Computed values

formula & space group & functional & result & experiment \\
\hline
LuCd4O(BO3)3 & Cm & LAK & volume per atom 12.1 Å³ per atom & volume = 11.77 Å³/atom (293 K, diffraction) \\
B2 ScRh & Pm3̄m & B3LYP & volume per atom 17.0 Å³ per atom & volume = 16.45 Å³/atom (diffraction) \\
pyrite-type MnSe2 & Pa-3 & PBE0 & calculated electronic band gap 2.42 eV & - \\
Ca₁₂Al₁₄O₃₃ & I4̄ & r²SCAN0 & calculated smallest direct gap 4.08 eV & Ca12Al14O33 (C12A7 cage structure, I-43d): optical gap = 5.0 eV (approximate value) \\